GGA-PBEsol predicts that Si2CGe (Pmm2) (-2.25% uniaxial strain along [010]) has a cell parameter a of 3.441 Å, a length of lattice vector b of 3.489 Å, a unit cell dimension c of 5.094 Å, a theoretical density of 3.824 g/cm³, an avg. NN distance r$_{NN}$ of 2.075 Å and a shortest Ge–neighbor distance in the first coordination shell of 2.066 Å.

r²SCAN gives ordered Sn$_{0.125}$Si$_{0.875}$ (Cm, no. 8) a cell parameter a of 13.08 Å, a length of lattice vector b of 3.938 Å, a unit cell dimension c of 6.840 Å, a theoretical density of 3.018 g/cm³, an avg. NN distance r$_{NN}$ of 2.373 Å and a β angle of the conventional unit cell of 99.90 degrees.

r²SCAN gives ordered In$_{0.2}$Ga$_{0.8}$Sb (I$\bar{4}$m2, no. 119) a cell parameter a of 4.394 Å, a unit cell dimension c of 31.14 Å, a theoretical density of 5.538 g/cm³ and an avg. NN distance r$_{NN}$ of 2.679 Å.

r²SCAN gives D019 Co$_{3}$W (-3% uniaxial strain parallel to [0001]) a cell parameter a of 5.082 Å, a unit cell dimension c of 3.986 Å, a theoretical density of 13.43 g/cm³, an avg. NN distance r$_{NN}$ of 2.463 Å, a shortest W–neighbor distance in the first coordination shell of 2.500 Å and a distance from W to its farthest first-shell neighbor of 2.541 Å. Experimentally, unstrained Co3W (P63/mmc) has a = 5.12, c = 4.116 Å (quoted from experiment).

r²SCAN predicts that CuSr (Cmcm, no. 63) has a cell parameter a of 4.456 Å, a length of lattice vector b of 11.61 Å, a unit cell dimension c of 4.373 Å, a theoretical density of 4.440 g/cm³ and an avg. NN distance r$_{NN}$ of 2.811 Å.

r²SCAN gives In$_{5}$N$_{4}$P (R3m, no. 160) (at a pressure of 10 GPa) a cell parameter a of 3.543 Å, a unit cell dimension c of 44.47 Å, a theoretical density of 6.811 g/cm³, an avg. NN distance r$_{NN}$ of 2.151 Å, a shortest P–neighbor distance in the first coordination shell of 2.403 Å and a distance from P to its farthest first-shell neighbor of 2.481 Å.

r²SCAN predicts that Ga$_{2}$AlNAs$_{2}$ (Imm2, no. 44) (+0.75% uniaxial strain parallel to [100]) has a cell parameter a of 3.733 Å, a length of lattice vector b of 3.776 Å, a unit cell dimension c of 15.41 Å, a theoretical density of 5.050 g/cm³, an avg. NN distance r$_{NN}$ of 2.221 Å and a shortest Al–neighbor distance in the first coordination shell of 2.027 Å.

r²SCAN predicts that AlV$_{5}$ (Cmmm, no. 65) has a cell parameter a of 4.320 Å, a length of lattice vector b of 12.37 Å, a unit cell dimension c of 3.048 Å, a theoretical density of 5.744 g/cm³, an avg. NN distance r$_{NN}$ of 2.515 Å and a shortest Al–neighbor distance in the first coordination shell of 2.643 Å.

GGA-PBEsol predicts that Fe5SiAs (P4/mmm) has a cell parameter a of 3.704 Å, a unit cell dimension c of 6.062 Å, a theoretical density of 7.632 g/cm³, an avg. NN distance r$_{NN}$ of 2.381 Å, a shortest Si–neighbor distance in the first coordination shell of 2.423 Å and a distance from Si to its farthest first-shell neighbor of 2.619 Å.

HSE gives SnCdSiO$_{5}$ (C2/c, no. 15) a cell parameter a of 6.867 Å, a length of lattice vector b of 8.669 Å, a unit cell dimension c of 7.313 Å, a theoretical density of 5.705 g/cm³, an avg. NN distance r$_{NN}$ of 1.783 Å and a β angle of the conventional unit cell of 114.9 degrees.

r²SCAN gives Ga3AlN2P2 (Amm2) a cell parameter a of 3.508 Å, a length of lattice vector b of 7.062 Å, a unit cell dimension c of 9.872 Å, a theoretical density of 4.429 g/cm³, an avg. NN distance r$_{NN}$ of 2.079 Å and an average distance from Ga to its 4 nearest neighbors of 2.164 Å.

HSE predicts that ordered Pb$_{2}$SnS$_{1.5}$Se$_{1.5}$ (C2/m, no. 12) has a cell parameter a of 18.57 Å, a length of lattice vector b of 4.251 Å, a unit cell dimension c of 8.540 Å, a theoretical density of 7.083 g/cm³, an avg. NN distance r$_{NN}$ of 2.944 Å and a β angle of the conventional unit cell of 103.3 degrees.

r²SCAN gives SrAg2Te2 (P-3m1) a cell parameter a of 4.695 Å, a unit cell dimension c of 7.719 Å, a theoretical density of 6.295 g/cm³ and an avg. NN distance r$_{NN}$ of 2.971 Å.

r²SCAN+D3(BJ) predicts that BiSb3S2Te4 (R3m) has a cell parameter a of 4.186 Å, a unit cell dimension c of 59.30 Å, a theoretical density of 6.359 g/cm³ and an avg. NN distance r$_{NN}$ of 2.918 Å.

r²SCAN predicts that AlB$_{3}$N$_{4}$ (P$\bar{4}$m2, no. 115) (+1.5% uniaxial strain parallel to [110]) has a cell parameter a of 2.685 Å, a unit cell dimension c of 7.746 Å, a theoretical density of 3.433 g/cm³, an avg. NN distance r$_{NN}$ of 1.631 Å, a shortest N–neighbor distance in the first coordination shell of 1.603 Å and a distance from N to its farthest first-shell neighbor of 1.611 Å.

HSE predicts that AgCa$_{2}$LiBr$_{6}$ (R3, no. 146) (+3% uniaxial strain parallel to [1$\bar{1}$00]) has a cell parameter a of 7.328 Å, a unit cell dimension c of 19.52 Å, a theoretical density of 3.783 g/cm³, an avg. NN distance r$_{NN}$ of 2.787 Å, a shortest Br–neighbor distance in the first coordination shell of 2.681 Å and a distance from Br to its farthest first-shell neighbor of 3.127 Å.